According to r²SCAN, hexagonal HTa in P6₃mc, hexagonal has a V/N of 10.7 A^3/atom. According to r²SCAN, monoclinic Cs₂O₁₃Se₃Y₂ in C2/c, monoclinic has a V/N of 18.3 A^3/atom. According to r²SCAN, tetragonal PdTe in P4/nmm, tetragonal has a V/N of 23.1 A^3/atom. In experiments on PdTe (P63/mmc), the volume is 21.17 Å³/atom (diffraction). At the PBE level, BiNbHTe in R3m shows a V/N of 22.1 A^3/atom.